Simulation summary

Q: What does PBE give for PtNiSi2 [Pmc21] (+2% uniaxial strain along [010])?
A: The a-axis lattice constant is 3.442 angstrom, the b-axis lattice constant is 5.972 angstrom, the c is 5.393 angstrom, the crystallographic density D<sub>x</sub> is 9.286 g/cm^3, the mean nearest-neighbor separation is 2.345 angstrom and the minimum first-shell coordination distance d<sub>min</sub> of Pt is 2.400 angstrom.

Q: What does GFN1-xTB (tight binding) give for RuCo<sub>3</sub>Si<sub>8</sub> [#65] (-2.25% biaxial strain parallel to (001))?
A: The volume per atom is 14.1 Å3/atom.

Task: estimate the r2SCAN result for LaLuSi<sub>2</sub>O<sub>7</sub> [#5].
Answer: minimum first-shell coordination distance d<sub>min</sub> of O 1.619 angstrom and largest O–ligand distance in the first coordination shell 1.663 angstrom

Q: What does PET-OMat-S (machine-learned potential) give for Ga<sub>6</sub>As<sub>5</sub>Sb [#8]?
A: The Hill-averaged shear modulus G<sub>H</sub> is 35.13 GPa, the E<sub>VRH</sub> is 86.70 GPa, the Poisson's ratio (Hill) is 0.234, the H<sub>V</sub> (empirical estimate) is 5.305 GPa, the longitudinal sound velocity v<sub>l</sub> (polycrystalline) is 4.455 km/s and the aggregate shear-wave velocity V<sub>S</sub> is 2.625 km/s.

Q: What does PBEsol give for Sc<sub>2</sub>PbSnO<sub>6</sub> [#146] (applied [1-100]–[11-20] shear of +6.75%)?
A: The calculated minimum direct band gap is 2.270 eV.

Q: What does LDA give for In2Ga2Se3Te [Cm]?
A: The calculated bandgap energy is 0.18 eV.

Q: What does PBE give for MgZn4S5 [R3m] (+1.5% biaxial strain in the (0001) plane)?
A: The out-of-plane strain normal to (0001) is -0.902 %.

When CaF2 (Fm-3m) is measured, the volume is 13.50 Å³/atom (100 K, diffraction).
Task: estimate the r2SCAN result for CaF2 [Fm-3m].
Answer: volume per atom 13.3 Å3/atom

Task: estimate the PBE+D4 result for rock-salt CsBr (-3% biaxial strain parallel to (001)).
Answer: volume per atom 46.1 Å3/atom

Task: estimate the Stillinger-Weber (force field) result for Zn<sub>2</sub>SSe [#160].
Answer: energy relative to the ordered P-4m2 structure 1.908 meV/atom

Task: estimate the SevenNet-0 (machine-learned potential) result for LaY4As5 [R-3m].
Answer: bulk modulus 71 GPa

Task: estimate the PBEsol result for Ba2LaRuO6 [C2/m].
Answer: ΔE<sub>f</sub> -2.46 eV/atom

Q: What does rev-vdW-DF2 give for PdSeS [Pca21] (+3% uniaxial strain along [010], other dimensions held)?
A: The E<sub>strain</sub> is 1.197 meV/atom and the σ<sub>uniaxial</sub> (tensile > 0) is 0.658 GPa.

When BN (hexagonal (h-BN), P63/mmc) is measured, the smallest direct gap is 6.45 eV (film, doped, 300 K, photocurrent excitation spectroscopy).
Task: estimate the PBE0@PBE result for h-BN (-2.4% [0001] uniaxial strain).
Answer: calculated minimum direct band gap 5.394 eV

As measured, AlV2O4 (Fd-3m) has a = 8.192 Å (diffraction).
Task: estimate the r2SCAN result for cubic AlV<sub>2</sub>O<sub>4</sub>.
Answer: crystallographic density D<sub>x</sub> 4.494 g/cm^3, mean nearest-neighbor separation 1.871 angstrom, a-axis lattice constant 8.292 angstrom and average nearest-neighbor distance at the 4-coordinate Al site 1.789 angstrom

Task: estimate the PBEsol result for LiGaTe<sub>2</sub> [#123].
Answer: ΔE<sub>f</sub> -0.30 eV/atom